DFT results

[EAM (force field)] AgCu2Al3 [C2]: B_0 = 118 GPa
[DFT-PBE] C, sheet (remark: doubtful): work function φ = 4.22 eV
[r2SCAN+D3(BJ)] demicheleite-(Br) (BiSBr), neutral sulfur on the bromine site (S_Br), supercell size: 24 atoms: mean outward displacement of first-shell atoms from the defect site = -0.063 Å, maximum change in position of a host atom = 0.087 Å
[DFT-PBE] rhombohedral Sb, neutral boron at an interstitial site (B_i), supercell size: 32 atoms: maximum change in position of a host atom = 0.725 Å
[DFT-PBE] TiHfO4 [Pmma], neutral Hf vacancy, 24-atom cell: mean outward displacement of first-shell atoms from the defect site = -0.072 Å, maximum change in position of a host atom = 1.513 Å
[DFT-PBEsol] Cs2CdSeSO6 [R3m]: B_0 = 39 GPa
[DFT-r2SCAN] Mg4ZnS5(1 0 0) surface [C2/m], 5.3 Å thick: calculated minimum direct energy gap = 1.924 eV
[PET-OMat-S (machine-learned potential)] In3Ga4P5As2 [Cm]: Hill-averaged shear modulus G_H = 37.12 GPa, Hill Young's modulus E_H = 92.95 GPa, Voigt-Reuss-Hill Poisson ratio ν_VRH = 0.252, H_V (empirical estimate) = 5.606 GPa
[DFT-HSE06] InTe [R3m], sheet, 1 layer: calculated minimum direct energy gap = 2.401 eV [measured: InTe (P63/mmc): band gap 1.8 eV (film, 2 layers, scanning tunnelling spectroscopy)]
[DFT-PBEsol] Hf2Pd [I4/mmm]: a-axis lattice constant = 3.259 Å, lattice parameter c = 10.63 Å, density ρ = 13.63 g cm⁻³, mean nearest-neighbor separation = 2.851 Å, shortest interatomic distance = 2.851 Å [measured: a = 3.251, c = 11.061 Å (X-ray powder diffraction)]
[GFN1-xTB (tight binding)] TaMo3S6Se2 [Pm]: Hill-averaged shear modulus G_H = 25.90 GPa, Hill Young's modulus E_H = 66.86 GPa, Voigt-Reuss-Hill Poisson ratio ν_VRH = 0.291
[DFT-PBEsol] NiSi(0 1 0) surface [Pmmn], 9.8 Å thick: work function φ = 4.97 eV [measured: NiSi (Pnma): work function 4.84 eV]
[r2SCAN+rVV10] Hf2NbN3(0 0 1) surface [Cmcm], 6.7 Å thick (remark: doubtful: it includes the strain energy of another functional's geometry): surface energy γ = 1.89 J/m^2
[DFT-r2SCAN] PbSi5Ge6 [Cm]: average distance from Ge to its 4 nearest neighbors = 2.456 Å
[PBE+D3(BJ)] cubic CdSe [F-43m]: longitudinal wave speed c_L in a polycrystal = 3.516 km/s, speed of sound (shear waves, polycrystal) = 1.598 km/s, Θ_D (elastic) = 174.6 K [measured: CdSe (P63mc): longitudinal speed of sound 3.86 km/s (single crystal, 300 K, piezoelectrically active mode), Debye temperature 182 K; CdSe (hexagonal, class 6mm, P63mc): transverse speed of sound 1540 m/s (piezoelectrically stiffened shear mode v4D)]
[SevenNet-l3i5 (machine-learned potential)] In3AlO6 [R3], neutral aluminum on the indium site (Al_In) (site 1 of 3), 40 atoms per supercell, pure elements as reference: formation enthalpy = -2.70 eV